DFT results

Task: estimate the r²SCAN+D3(BJ) result for trigonal hafnium platinum sulfide HfPt₃S₈ [No. 164] (+1.5% isotropic strain within the (0001) plane).
Answer: lattice constant a 3.620 Å, lattice constant c 20.78 Å, density 7.184 g/cm³, mean distance to the nearest neighbour 2.436 Å, shortest distance from Pt to its first shell of neighbours 2.400 Å and longest distance from Pt to its first shell of neighbours 2.406 Å

Task: estimate the HSE06 hybrid DFT result for trigonal ordered Mg₀.₅Cd₀.₂₅Hg₀.₂₅Te [No. 156] (-2% isotropic strain within the (0001) plane).
Answer: lattice constant a 4.518 Å, lattice constant c 15.27 Å, density 5.366 g/cm³, mean distance to the nearest neighbour 2.793 Å, shortest distance from Te to its first shell of neighbours 2.778 Å and longest distance from Te to its first shell of neighbours 2.837 Å

Q: What does GGA-PBEsol give for orthorhombic ordered TiTaSi₀.₂₅Ge₀.₇₅ [No. 38] (+1.2% isotropic strain within the (100) plane)?
A: The lattice constant a is 5.288 Å, the lattice constant b is 5.377 Å, the lattice constant c is 14.25 Å, the density is 9.518 g/cm³, the mean distance to the nearest neighbour is 2.626 Å and the shortest distance from Ge to its first shell of neighbours is 2.616 Å.

Task: estimate the r2SCAN meta-GGA result for wolframite-type magnesium molybdate (at a pressure of 6 GPa).
Answer: lattice constant a 4.629 Å, lattice constant b 5.614 Å, lattice constant c 4.835 Å, density 4.870 g/cm³, mean distance to the nearest neighbour 1.844 Å and shortest distance from Mo to its first shell of neighbours 1.771 Å

Q: What does GGA-PBEsol give for Ti3Mn2Fe [P4/mmm] (+1.5% biaxial strain in the (001) plane)?
A: The lattice constant a is 2.977 Å, the lattice constant c is 8.736 Å, the density is 6.636 g/cm³, the mean distance to the nearest neighbour is 2.559 Å, the shortest distance from Fe to its first shell of neighbours is 2.558 Å and the longest distance from Fe to its first shell of neighbours is 2.558 Å.

Q: What does HSE06 hybrid DFT give for SrYScTe4 [P2/m] (+0.8% biaxial strain in the (001) plane)?
A: The lattice constant a is 7.510 Å, the lattice constant b is 4.391 Å, the lattice constant c is 8.060 Å, the density is 4.782 g/cm³, the mean distance to the nearest neighbour is 3.032 Å and the shortest distance from Y to its first shell of neighbours is 3.027 Å.

Q: What does HSE06 hybrid DFT give for orthorhombic silver tetrathiophosphate (Ag₃PS₄) [No. 31] (+1% isotropic strain within the (001) plane)?
A: The lattice constant a is 7.829 Å, the lattice constant b is 6.951 Å, the lattice constant c is 6.537 Å, the density is 4.508 g/cm³, the mean distance to the nearest neighbour is 2.244 Å and the shortest distance from P to its first shell of neighbours is 2.048 Å.
In experiments on Ag3PS4 (Pmn21), a = 7.638, b = 6.853, c = 6.498 Å (single crystal, 296 K, single-crystal XRD, on the paper's own axes).

Q: What does r2SCAN meta-GGA give for tetragonal La-In-Ag-Zn compound La₆InAgZn₄ [No. 139]?
A: The lattice constant a is 5.362 Å, the lattice constant c is 22.92 Å, the density is 6.641 g/cm³, the mean distance to the nearest neighbour is 3.267 Å, the shortest distance from Ag to its first shell of neighbours is 3.383 Å and the longest distance from Ag to its first shell of neighbours is 3.895 Å.

Q: What does r2SCAN meta-GGA give for tetragonal Ru-Ni compound RuNi₈ [No. 139]?
A: The lattice constant a is 7.473 Å, the lattice constant c is 3.543 Å, the density is 9.579 g/cm³ and the mean distance to the nearest neighbour is 2.471 Å.

Q: What does r2SCAN meta-GGA give for tetragonal V-Rh-In compound VRhIn [No. 129]?
A: The lattice constant a is 2.988 Å, the lattice constant c is 11.03 Å, the density is 9.057 g/cm³, the mean distance to the nearest neighbour is 2.659 Å and the mean distance from In to its 14 nearest neighbours is 3.203 Å.

Q: What does r2SCAN meta-GGA give for D022 VNi₃ [No. 139] (-1.5% isotropic strain within the (001) plane)?
A: The lattice constant a is 3.438 Å, the lattice constant c is 7.247 Å, the density is 8.803 g/cm³, the mean distance to the nearest neighbour is 2.431 Å, the shortest distance from Ni to its first shell of neighbours is 2.431 Å and the longest distance from Ni to its first shell of neighbours is 2.497 Å.
In the lab, unstrained VNi3 (TiAl3 type (DO22), I4/mmm) shows a = 3.55 Å.

Q: What does r²SCAN+D3(BJ) give for rhombohedral niobium molybdenum sulfide Nb₃MoS₈ [No. 160]?
A: The lattice constant a is 6.595 Å, the lattice constant c is 18.11 Å, the density is 4.611 g/cm³ and the mean distance to the nearest neighbour is 2.435 Å.